- M-type LuTaO<sub>4</sub> (C2/c): r²SCAN volume 11.9 Å³ per atom; vs measured: LuTaO4 (P2/c): volume 11.92 Å³/atom (diffraction)
- Co5 Ni1 Pt4 (Pmmm): EAM (force field) volume 12.5 Å³ per atom
- C1 Sn1 (P3m1): HSE06 volume 15.9 Å³ per atom
- C3 Ge1 Si7 Sn1 (Cm): PBEsol volume 15.4 Å³ per atom
- Al2 Pt1 Ru1 (Pmmm), P4/mmm ordering, 33% unlike pairs: PBEsol volume 13.6 Å³ per atom
- Cd1 Ga1 Ir1 Ni1 (F-43m): HSE06 volume 14.6 Å³ per atom
- Ga4 Pd2 Sc1 (R-3m): HSE12s volume 16.8 Å³ per atom
- CsRbK2Ca4P4 (I4mm): PBEsol volume 31.7 Å³ per atom
- Ni1 O3 Sc1 (Pnma), ↑↓↑↓ spin stacking of (010) planes: r²SCAN volume 9.6 Å³ per atom
- ordered GaP<sub>0.25</sub>As<sub>0.75</sub> (Amm2): WC volume 22.4 Å³ per atom
- Mo1 O8 Ta2 (Cmm2), under 5 GPa: optB88-vdW volume 13.6 Å³ per atom
- F4 Ni1 Sr1 (Cmcm): r²SCAN volume 13.6 Å³ per atom